We ran PET-MAD-S 1.6+D3(BJ) (machine-learned potential) on monoclinic C2H8FN4O4P (#9) (at 1.5 GPa) and found that its lowest zone-centre optic mode frequency (negative when imaginary) is 34.58 cm^-1.

We ran DFT-r2SCAN on Ru2PtPdNi4 (Pmm2) (-1% biaxial strain in the (010) plane) and found that its average volume per atom is 12 Å³/atom.

When monoclinic Au2HgSiS3Se (#8) is calculated with GW (G0W0@PBE), the calculated band gap is 0.9 eV.

When MnO (P63mc) (on the lattice of CdO) is calculated with DFT-r2SCAN, the magnetization M is 2.5 μB per atom.

When trigonal Ti3Mo2Cu (#164) is calculated with EAM (force field), the average volume per atom is 16 Å³/atom.

When monoclinic AsS2 (#12) ([010] axis strained uniaxially by +2%) is calculated with HSE06+D3, the maximum distance from S to its first-shell neighbors is 2.214 angstrom and the mean transverse strain ε_trans is -0.395 %.

We ran PBEsol+DMFT on Fe6CAs2 (P-31m) (at 10 GPa) and found that its largest screened d-shell local moment in the paramagnetic phase is 0.779 μ_B, its largest equal-time local magnetic moment of any d shell is 1.914 μ_B and its quasiparticle mass enhancement is 1.975.

As measured, AlTaO4 (C2/m) has a volume of 11.73 Å³/atom (diffraction). When orthorhombic AlTaO4 (aluminum tantalate) (#63) is calculated with BLYP, the average volume per atom is 13 Å³/atom.

When rhombohedral TaTiCo3Cu (#160) ([0001] axis strained uniaxially by +0.8%) is calculated with DFT-r2SCAN, the calculated band gap is 0.0 eV.

We ran DFT-PBEsol on V9Nb4 (R-3m) (remark: without LO-TO splitting) and found that its highest Γ-point phonon frequency is 357 cm^-1.

We ran r2SCAN+rVV10 on orthorhombic ZrCoSi (#62) and found that its calculated band gap is 0.0 eV.

When trigonal Co3Pd2Fe3 (#156) (fixed Co3Pd2Ge3 cell) is calculated with DFT-PBEsol, the magnetization M is 1.8 μB per atom.

We ran DFT-r2SCAN on Ru3Cu4 (R3m) and found that its average volume per atom is 13 Å³/atom.

We ran DFT (LDA) on A-site-ordered spinel CuInCr4Se8 (uudd state) and found that its largest local magnetic moment (spin contribution) is 2.614 μ_B and its magnetic energy difference ΔE vs. the FM-start calculation is 31.16 meV per Cr atom.

When tetragonal CaAg2SnSe4 (#121) (fixed CaAg2SnS4 cell) is calculated with DFT-PBEsol, the electron effective mass m* is 0.14 m_0.

We ran DFT-r2SCAN on triclinic CoRh3Bi4P4 (#1) (under biaxial strain of -3% in the (100) plane) (remark: doubtful: the average over energy may be far from the value at the Fermi level itself, and can even change the other way) and found that its electronic DOS in a window of about ±0.4 eV centered on the Fermi energy is 0.193 states/eV per atom.

We ran LAK on tetragonal Ba4AsTe2I (#139) and found that its average volume per atom is 45 Å³/atom.

We ran MACE-MPA-0 (machine-learned potential) on tetragonal Y5Cu4Ga (#123) (at 4 GPa) and found that its average volume per atom is 21 Å³/atom.

When NaO2Br (C2/c) (on the lattice of NaO2Cl) is calculated with DFT-PBEsol, the electron effective mass m* is 0.70 m_0.

When Y2Pt3PdAl2 (P3m1) (-1.5% uniaxial strain along [0001], other dimensions held) is calculated with DFT-PBEsol, the electronic DOS in a window of about ±0.2 eV centered on the Fermi energy is 0.523 states/eV per atom, the energy relative to the unstrained structure is 2.465 meV/atom and the uniaxial stress (tension positive) is -3.003 GPa.

We ran r2SCAN+D3(BJ) on triclinic C5H5NS3 (#2) and found that its formation energy is 0.0 eV atom⁻¹.

We ran rev-vdW-DF2 on monoclinic ordered IrI2.5Br0.5 (#8) and found that its formation energy is -0.4 eV atom⁻¹.

When Ti3Ge (Pm-3n) is calculated with SG4, the average volume per atom is 16 Å³/atom.

We ran DFT-HSE06 on monoclinic Pt2NiAgCo8 (#10) ([010] axis strained uniaxially by -2%) and found that its calculated band gap is 0.0 eV.